First-principles data

compound & symmetry & experiment & functional & remark & result \\
\hline
YAgKBr$_{6}$ & C2 & - & HSE06 & - & calculated direct gap E$_{g}$^dir 1.28 eV \\
PuCr$_{2}$Na$_{3}$S$_{6}$ & C2/m & - & HSE06 & - & calculated direct gap E$_{g}$^dir 1.85 eV \\
Ag$_{2}$SiSe$_{3}$ & P2$_{1}$/c & - & HSE06 & - & calculated direct gap E$_{g}$^dir 1.77 eV; bandgap calculated with spin–orbit coupling (SOC) 1.67 eV \\
RaMg$_{2}$As$_{2}$O$_{8}$ & R$\bar{3}$ & - & HSE06 & - & calculated direct gap E$_{g}$^dir 5.68 eV; bandgap calculated with spin–orbit coupling (SOC) 5.60 eV; calculated E$_{g}$^dir (with SOC) 5.60 eV \\
CrSrNaH$_{6}$ & F$\bar{4}$3m & - & HSE06 & - & calculated direct gap E$_{g}$^dir 5.02 eV \\
MnRb$_{2}$GeTe$_{4}$ & I$\bar{4}$2m & - & r2SCAN+rVV10 & - & calculated direct gap E$_{g}$^dir 0.98 eV; bandgap calculated with spin–orbit coupling (SOC) 0.64 eV \\
Cs3CePu2Te6 & C2/m & - & HSE06 & - & calculated direct gap E$_{g}$^dir 1.79 eV \\
C$_{14}$H$_{28}$N$_{2}$O$_{12}$Zn & P$\bar{1}$ & - & HSE06 & - & calculated direct gap E$_{g}$^dir 4.24 eV; bandgap calculated with spin–orbit coupling (SOC) 4.20 eV \\
PaNa$_{7}$O$_{6}$ & R3 & - & HSE06 & - & calculated direct gap E$_{g}$^dir 4.65 eV; bandgap calculated with spin–orbit coupling (SOC) 4.16 eV; calculated E$_{g}$^dir (with SOC) 4.39 eV \\
NbCs$_{2}$IBr$_{5}$ & I4mm & - & HSE06 & - & calculated direct gap E$_{g}$^dir 1.20 eV \\
ScLaGeO$_{5}$ & C2/c & - & HSE06 & - & calculated direct gap E$_{g}$^dir 5.68 eV; bandgap calculated with spin–orbit coupling (SOC) 5.68 eV \\
MnNa$_{4}$N$_{3}$ & C2/c & - & HSE06 & - & calculated direct gap E$_{g}$^dir 3.00 eV; bandgap calculated with spin–orbit coupling (SOC) 2.99 eV \\
PdMgCsCl$_{6}$ & C2 & - & HSE06 & - & calculated direct gap E$_{g}$^dir 1.89 eV \\
Cs2TlFeF6 & Fm-3m & - & GW (G0W0 from r2SCAN) & - & calculated direct gap E$_{g}$^dir 5.24 eV; Z$_{VBM}$ 0.79; quasiparticle residue at the bottom of the conduction band 0.68 \\
GeV2O6 & P-1 & - & GW (G0W0 from HSE06) & - & calculated direct gap E$_{g}$^dir 2.66 eV; bandgap calculated with spin–orbit coupling (SOC) 2.24 eV; absolute energy difference between the majority- and minority-spin VBMs 1.50 eV; absolute energy difference between the majority- and minority-spin CBMs 0.55 eV; Z$_{VBM}$ 0.75; quasiparticle residue at the bottom of the conduction band 0.75 \\
CuNdOTe & P4/nmm & band gap 2.26 eV (293 K, optical absorption edge) & HSE06 & 4f levels left out & calculated direct gap E$_{g}$^dir 2.58 eV; bandgap calculated with spin–orbit coupling (SOC) 2.01 eV; calculated E$_{g}$^dir (with SOC) 2.39 eV \\
CeHTe & P$\bar{6}$m2 & - & r2SCAN & - & calculated direct gap E$_{g}$^dir 0.64 eV; bandgap calculated with spin–orbit coupling (SOC) 0.59 eV \\
BeMgTe$_{2}$ & I$\bar{4}$2d & - & HSE06 & - & calculated direct gap E$_{g}$^dir 2.86 eV; bandgap calculated with spin–orbit coupling (SOC) 2.58 eV; calculated E$_{g}$^dir (with SOC) 2.58 eV \\
KCaAsO4 & Cmcm & - & HSE06 & - & calculated direct gap E$_{g}$^dir 5.76 eV; bandgap calculated with spin–orbit coupling (SOC) 5.76 eV \\
Sr$_{3}$P$_{2}$S$_{8}$ & P$\bar{3}$m1 & - & HSE06 & - & calculated direct gap E$_{g}$^dir 2.68 eV; bandgap calculated with spin–orbit coupling (SOC) 2.67 eV \\
CrMgF$_{4}$ & C2/c & - & HSE06 & - & calculated direct gap E$_{g}$^dir 4.75 eV \\
K$_{2}$Mn$_{2}$P$_{2}$O$_{7}$F$_{2}$ & Pbcn & - & HSE06 & - & calculated direct gap E$_{g}$^dir 4.92 eV \\
Nb$_{6}$AcCl$_{18}$ & R$\bar{3}$ & - & HSE06 & - & calculated direct gap E$_{g}$^dir 1.43 eV; bandgap calculated with spin–orbit coupling (SOC) 0.67 eV \\
Ti$_{7}$Cr$_{2}$O$_{17}$ & P$\bar{1}$ & - & HSE06 & - & calculated direct gap E$_{g}$^dir 2.84 eV \\